Computed values

tetragonal SrVNiAs2 [I-4m2] by PBEsol+U → DOS within ~0.2 eV of EF 0.493 states/eV per atom, spin polarization around the Fermi energy 62.80 %, maximum site-projected spin moment 1.094 μB
tetragonal Mg3Zn2Se5 [I-4m2], uniaxial strain ε = +3% along [110] by r2SCAN+D3(BJ) (remark: without LO-TO splitting) → maximum zone-center phonon frequency (no LO-TO splitting) 345 cm^-1
trigonal Al3AsSb2 [P3m1] by LDA → mh* (harmonic average over directions) 0.175 m₀
tetragonal Zr8MgAl [P4/m] by GGA-PBEsol → bulk modulus K 91 GPa
monoclinic CuAg4Sn [C2/m] by r²SCAN → average nearest-neighbor distance at the 12-coordinate Cu site 2.905 Å
rhombohedral SnPb4Se4Te [R3m] by r2SCAN+rVV10 → lowest Γ-point phonon frequency excluding acoustic modes (imaginary reported as negative) 31.76 cm^-1
trigonal silver aluminum diselenide (AgAlSe2) [P3m1], uniaxial strain ε = -0.75% along [1-100] by PBE0 → average volume per atom 21.3 A^3/atom; vs observed: unstrained AgAlSe2 (I-42d): volume = 23.83 Å³/atom (diffraction)
trigonal Y3AsBi2 [P-3m1] by MACE-MPA-0 (machine-learned potential) → Hill-averaged shear modulus GH 33.27 GPa, polycrystalline Young's modulus (Hill) 83.70 GPa, elastic stiffness coefficient c11 95.25 GPa, elastic stiffness coefficient c12 30.98 GPa, elastic stiffness coefficient c13 43.36 GPa, elastic stiffness coefficient c33 93.71 GPa
orthorhombic Hf2ZrN [Immm] by MN15-L → DOS within ~0.2 eV of EF 0.635 states/eV per atom, average Fermi velocity 3.218 10⁵ m/s
rhombohedral Sb2Se2Te [R-3m], +4.5% shear deformation between [11-20] and [0001] by rVV10 → lowest Γ-point phonon frequency excluding acoustic modes (imaginary reported as negative) 39.48 cm^-1
KCl2 [C2/m] by r²SCAN → mean high-frequency relative permittivity 2.823, n∞ (orientational average) 1.680
monoclinic Ge3Sn3Se2Te4 [C2/m] by r²SCAN → ΔHf -0.16 eV/atom
monoclinic BaSrBi2O2Te3 [Cm], lattice fixed to that of BaSrBi2O2Se3 by LAK → calculated direct band gap 1.519 eV
GaIn3P4 [Pmn21] by r²SCAN (remark: without LO-TO splitting) → maximum zone-center phonon frequency (no LO-TO splitting) 359 cm^-1
rhombohedral RhPdO2 [R-3m], uniaxial strain ε = -3% along [11-20] by GGA-PBEsol → lowest Γ-point phonon frequency excluding acoustic modes (imaginary reported as negative) 143.0 cm^-1
rhombohedral ScAlN2 [R-3m], ε_biax = +2% in the (0001) plane by rVV10 → calculated Eg 0.53 eV
Ca2MgTe3 [P-3m1] by GGA-PBEsol → total (electronic + ionic) dielectric constant 14.9
orthorhombic Ag2MgGeS2Se2 [Fmm2] by AM05 → electron effective mass 0.11 m₀
rhombohedral LiCrSe2 [R3m] by r²SCAN → ΔHf -1.08 eV/atom
hexagonal Cu6AlGe [P-6m2] by r²SCAN → density 8.164 g/cm^3, average nearest-neighbor distance 2.567 Å, lattice parameter a 5.202 Å, lattice parameter c 4.174 Å, average nearest-neighbor distance at the 12-coordinate Al site 2.588 Å
InGeTe [R-3m] by LDA → average volume per atom 30.0 A^3/atom
InGaAl2P3Sb [Cm] by r2SCAN+D3(BJ)-ATM → ΔHf -0.45 eV/atom
tetragonal BaMg2Cu2 [I4/mmm], lattice fixed to that of CaMg2Cu2 by HSE (remark: without LO-TO splitting) → maximum zone-center phonon frequency (no LO-TO splitting) 284 cm^-1
cubic AuSnSb [F-43m] by HSE → lowest Γ-point phonon frequency excluding acoustic modes (imaginary reported as negative) 80.38 cm^-1